According to GGA-PBEsol, CaTiAs2O8 in P-3 has a median of the energy distribution of optical transitions of 6.821 eV.
According to SCAN+rVV10, Ag2As2S7 in C2/m has a calculated band gap of 0.00 eV.
At the r²SCAN level, LiMgLa2Ru2Si4 in C222 shows a cell length a of 5.948 Å, a length of lattice vector b of 10.42 Å, a cell length c of 5.946 Å, a volumetric mass density of 5.618 g/cm³, an average nearest-neighbour interatomic distance of 2.604 Å and a shortest Mg nearest-neighbour distance of 2.542 Å.
At the r²SCAN level, NbP2 in C2/m (+3% biaxial strain in the (001) plane) shows a longest P–X distance (X = first-shell neighbor) of 3.036 Å and a strain along the (001) plane normal of -2.246 %.
At the r²SCAN level, HfSiO4 in F-43m (-2.4% uniaxial strain along [110]) shows a strain energy per atom of 2.853 meV/atom and a uniaxial stress σ (positive in tension) of -1.641 GPa.
According to HSE, Cs2ZnSnTeSe3 in Cm has a calculated band gap of 2.39 eV.
According to GGA-PBEsol, Mg2CdZnS4 in Cm (at 6 GPa) has a cell volume per atom of 20.4 Å³ per atom.
According to SCAN, Sc2PdGa2 in P4/mbm has an electronic density of states near the Fermi level (within about 0.2 eV) of 0.598 states/eV per atom.
According to LDA, PbTe in P63/mmc (-2% uniaxial strain along [0001]) has a cell volume per atom of 33.4 Å³ per atom. Measurements on unstrained PbTe (Fm-3m) find a volume of 33.90 Å³/atom (diffraction).
According to r²SCAN, CoNi5O8 in F-43m has a cell volume per atom of 9.7 Å³ per atom.
At the LDA level, HfTiZr2O2 in Pm (Pm order with 46% unlike pairs) shows an electronic density of states near the Fermi level (within about 0.4 eV) of 0.399 states/eV per atom.
According to r²SCAN, Si3C2Sn in P3m1 (+0.75% biaxial strain in the (0001) plane) has a cell length a of 3.500 Å, a cell length c of 17.48 Å, a volumetric mass density of 4.065 g/cm³, an average nearest-neighbour interatomic distance of 2.026 Å, a shortest Sn nearest-neighbour distance of 2.164 Å and a longest Sn–X distance (X = first-shell neighbor) of 2.212 Å.
At the GGA-PBEsol level, hexagonal YSF shows a heat of formation of -3.01 eV per atom.
At the PET-OMat-S (machine-learned potential) level, CuV4AlTe8 in P-42m shows an incompressibility of 22 GPa.
According to GGA-PBEsol, Mn3Si in P6_3/mmc (spins up-up-down) has a cell volume per atom of 11.0 Å³ per atom. In experiments on Mn3Si (Fm-3m), the volume is 11.71 Å³/atom (diffraction).
At the HSE level, MgLaAgPb2 in I-4m2 shows a heat of formation of -0.38 eV per atom.
According to GGA-PBEsol, Ag2ZnSiSe2Te2 in C2 (remark: doubtful: the gap is so narrow that the bands may be inverted) has a m_e* of 0.06 m_0.
According to r²SCAN, Cd2Zn3S4Te in R3m has a heat of formation of -0.76 eV per atom.
At the HSE level, CsLi2Br3 in P-4m2 shows a calculated band gap of 5.77 eV.
At the SOGGA level, Cs2Li4Ac2BiSb3 in Cm shows a calculated lowest direct bandgap of 0.785 eV.
According to SCAN+rVV10, post-perovskite MgSiO3 (-1% biaxial strain in the (001) plane) has a median of the energy distribution of optical transitions of 14.62 eV.
At the vdW-DF level, La3RuGa in Fmmm shows an electronic density of states near the Fermi level (within about 0.2 eV) of 0.765 states/eV per atom.
According to MS2, NbSn2S2Se4 in P3m1 (+2.4% biaxial strain in the (0001) plane, other dimensions held) has an electronic density of states near the Fermi level (within about 0.2 eV) of 0.636 states/eV per atom.
According to PET-OMat-S (machine-learned potential), Ca2Pt4AgSb3 in P-4m2 (remark: without LO-TO splitting) has a highest optical phonon frequency at Γ of 212 cm⁻¹.
At the HSE level, Zr2WTi2C5 in R-3m (R-3m order with 25% unlike pairs) (remark: doubtful: it includes the strain energy of another functional's geometry) shows an energy relative to the R-3m ordering with 0% unlike pairs of 7.786 meV/atom.
According to HSE, CdZnSeTe in R3m (on the lattice of MgZnSeTe) has a calculated lowest direct bandgap of 0.872 eV.
According to r²SCAN, Ni2In-type MnNiSi (at 6 GPa) (remark: doubtful) has an atomic orbital magnetic moment (most magnetic element) of 0.003 Bohr magnetons.
At the r²SCAN level, NiAs-type BaO in P63/mmc shows a m_e* of 0.56 m_0. As measured, BaO (phase not stated) has an electron mass of 0.59 m_e (600 K, Hall mobility).
At the HSE level, Ag4In4Se5S3 in P1 (+2% biaxial strain in the (001) plane) shows a cell volume per atom of 27.4 Å³ per atom.
At the RPA@r2SCAN level, ZrNH in P4_222 shows a total energy with respect to the F-43m-ordered phase of 256.4 meV/atom.
At the MACE-MPA-0 (machine-learned potential) level, Cu2CaGeTe4 in Aem2 shows an incompressibility of 29 GPa.
At the GGA-PBEsol level, Nb2AlW12 in I4/m shows a calculated band gap of 0.00 eV.